DFT results

Sb2Te3 (space group C2/m, monoclinic) by rev-vdW-DF2 → VRH shear modulus G 21.55 GPa, Hill-averaged Young's modulus 53.55 GPa, ν (Hill average) 0.242; vs experiment: Sb2Te3 (R-3m): shear modulus = 18 GPa (polycrystal, 300 K, resonant ultrasound), Young's modulus = 45 GPa (polycrystal, 300 K, resonant ultrasound)
Ga5Al2N7 (gallium aluminum nitride) (space group Imm2, orthorhombic) by PET-OMat-S (machine-learned potential) → VRH shear modulus G 111.6 GPa, Hill-averaged Young's modulus 275.6 GPa, ν (Hill average) 0.235, theoretical Vickers hardness (H_v, empirical model) 16.85 GPa
BZrN2Cl (space group I-4m2, tetragonal) by PET-MAD-S 1.6 (machine-learned potential) → VRH shear modulus G 34.35 GPa, Hill-averaged Young's modulus 95.55 GPa, elastic modulus C11 172.4 GPa, elastic modulus C12 142.0 GPa, elastic modulus C13 95.52 GPa, elastic modulus C33 319.1 GPa
Cd2Zn3STe4 (space group R3m) by Stillinger-Weber (force field) → VRH shear modulus G 21.23 GPa, Hill-averaged Young's modulus 56.09 GPa, elastic modulus C11 78.63 GPa, elastic modulus C12 38.05 GPa, elastic modulus C13 36.50 GPa, elastic modulus C33 91.98 GPa
Ba2Al intermetallic (space group C2/m, monoclinic) by PET-MAD-S 1.6 (machine-learned potential) → VRH shear modulus G 9.73 GPa, Hill-averaged Young's modulus 24.10 GPa, ν (Hill average) 0.238, longitudinal sound velocity v_l (polycrystalline) 2.865 km/s, isotropic aggregate V_S 1.681 km/s, Debye characteristic temperature from elastic data 152.2 K
spinel Al2CdO4 by r²SCAN → VRH shear modulus G 73.25 GPa, Hill-averaged Young's modulus 195.6 GPa, elastic modulus C11 251.9 GPa, elastic modulus C12 170.2 GPa, elastic modulus C44 108.2 GPa, ν (Hill average) 0.335
AuCu3Sn2Bi2 intermetallic (space group P3m1, trigonal) by PET-OMat-S (machine-learned potential) → VRH shear modulus G 19.41 GPa, Hill-averaged Young's modulus 53.16 GPa, elastic modulus C11 88.04 GPa, elastic modulus C12 62.85 GPa, elastic modulus C13 50.94 GPa, elastic modulus C33 104.1 GPa
ordered AlP0.5As0.5 (space group R-3m, rhombohedral) by GFN1-xTB (tight binding) → VRH shear modulus G 37.55 GPa, Hill-averaged Young's modulus 98.60 GPa, elastic modulus C11 134.6 GPa, elastic modulus C12 59.19 GPa, elastic modulus C13 70.08 GPa, elastic modulus C33 122.8 GPa